beta-Ge3N4 in P63/m, (0001) surface, 7.8 Å film
functional: HSE06@PBE
electron affinity (EA): 5.0 eV

TiZr2N3 in #139, Bi atom occupying a Zr lattice site, 1/10 substitution
functional: DFT-PBE
DOS within ~0.4 eV of EF: 0.379 states/eV per atom

NbVO5 in Pmn21, (100) surface, 7.4 Å film
functional: DFT-PBE
average nearest-neighbor distance: 1.739 Å
separation of the film's two opposite outermost atomic planes: 6.254 Å
closest atom–atom distance: 1.612 Å

BiSc3Se2Te3S, sheet
functional: DFT-PBE
remark: doubtful
electron affinity (EA): 5.0 eV

YAlO3 in R-3c, (11-20) surface, 8.0 Å film
functional: RPBE
remark: doubtful: it includes the strain energy of another functional's geometry
γ_surf: 1.2 J/m2

PtNa2H4 in #139
functional: DFT-PBEsol
lattice parameter along the a axis: 5.189 Å
lattice constant c: 6.646 Å
D_calc: 4.548 g/cc
average nearest-neighbor distance: 1.887 Å
average distance between Na and its 8 nearest neighbours: 2.482 Å
experimental value: a = 5.27, c = 6.8 Å (diffraction)

(110) ordered Ge0.5Si0.5O2 surface in #20, 10.0 Å thick
functional: DFT (r2SCAN)
γ_surf: 1.3 J/m2

GeBi3SbTe7 in #156, neutral Bi-on-Te antisite defect (site 2 of 7), 36 atoms per supercell
functional: HSEsol
remark: doubtful
total magnetic moment per cell: 0.018 μB
highest spin moment of any atom: 0.003 μB